{"compound": "2H-CdI2", "system": "2D form, 2L", "method": "r2SCAN+rVV10", "electron affinity (EA) [eV]": 3.81}
{"compound": "CaMoO4", "space_group": "C2/m, No. 12", "system": "tungsten-for-molybdenum substitution (site 1 of 2), 12.5% W substitution", "method": "CAM-B3LYP+SOC", "remark": "doubtful: the cell isn't fully relaxed", "computed widest band gap in the vicinity of the Fermi level [eV]": 8.909, "computed E_LUMO − E_HOMO [eV]": 8.909, "experimental value": "undoped CaMoO4 (I41/a): band gap = 4.76 eV (single crystal, optical absorption edge)"}
{"compound": "Al4CO4", "space_group": "Cmc2_1, No. 36", "system": "platinum-for-aluminum substitution (site 1 of 3), 1 out of 24", "method": "M06-SX", "remark": "doubtful", "computed widest band gap in the vicinity of the Fermi level [eV]": 1.962}
{"compound": "Ba2BiTaO6", "space_group": "R-3", "system": "Re substituting for Ta, 1 in 4", "method": "HSE06 hybrid DFT", "remark": "doubtful", "computed widest band gap in the vicinity of the Fermi level [eV]": 1.322, "experimental value": "Ba2BiTaO6 (R-3): band gap = 3.2 eV (film, 40 nm, optical absorption)"}
{"compound": "YScInN3(0 1 0) surface", "space_group": "Pmmn, No. 59", "system": "d_slab = 4.7 Å", "method": "HISS", "remark": "doubtful: it includes the strain energy of another functional's geometry", "surface formation energy [J/m²]": 1.03}
{"compound": "SrPt2Ge", "space_group": "P6_3/mmc, No. 194", "method": "DFT (PBEsol)", "lowest optical phonon frequency at Γ (imaginary shown as negative) [cm-1]": 32.83}
{"compound": "Pt2Pd3Zn2", "system": "thin film exposing the (100) face, around 13 Å in thickness, indices relative to the ordered structure's axes, outermost Pd exchanged for Cu", "method": "vdW-DF-cx", "electronic DOS in a window of about ±0.2 eV centered on the Fermi energy [states/eV per atom]": 0.531}
{"compound": "LaRhSn", "space_group": "P31m, No. 157", "method": "r2SCAN meta-GGA", "unit-cell parameter a [angstrom]": 7.508, "unit-cell parameter c [angstrom]": 4.245}
{"compound": "SnTiO3", "system": "neutral tin vacancy in a sheet, 30 atoms/cell", "method": "TM", "remark": "doubtful", "ionisation energy [eV]": 5.85}
{"compound": "SrPtZn", "space_group": "Pnma", "method": "DFT (PBEsol)", "remark": "without LO-TO splitting", "maximum zone-center phonon frequency (no LO-TO splitting) [cm-1]": 173}
{"compound": "PtPd5GeSi2", "space_group": "Amm2", "system": "(010) surface, 22.3 Å film", "method": "vdW-DF-cx", "electronic DOS in a window of about ±0.2 eV centered on the Fermi energy [states/eV per atom]": 0.221}
{"compound": "BaAu", "space_group": "Pnma", "system": "(100) surface, 8.3 Å film", "method": "rMS-RPBEl", "electron work function [eV]": 1.74}
{"compound": "UCu2As2(11-20) surface", "space_group": "P-3m1, No. 164", "system": "d_slab = 6.0 Å", "method": "rVV10", "remark": "doubtful: it includes the strain energy of another functional's geometry", "surface formation energy [J/m²]": 1.19}
{"compound": "Zn7Se5Te2", "space_group": "R3m", "system": "neutral Li interstitial, 42-atom cell, from the pure elements", "method": "HSE06 hybrid DFT", "remark": "doubtful: it includes the strain energy of another functional's geometry", "defect formation enthalpy ΔH_f [eV]": 0.83}
{"compound": "PbCdOCl2", "space_group": "P2_1/c, No. 14", "method": "HSEsol", "computed energy band gap [eV]": 4.35}
{"compound": "Ir2PtNiAl4", "space_group": "P4mm, No. 99", "system": "ruthenium-for-iridium substitution (8-fold site), 1 out of 8", "method": "MACE-MPA-0 (machine-learned potential)", "energy of substitution [eV]": 0.09}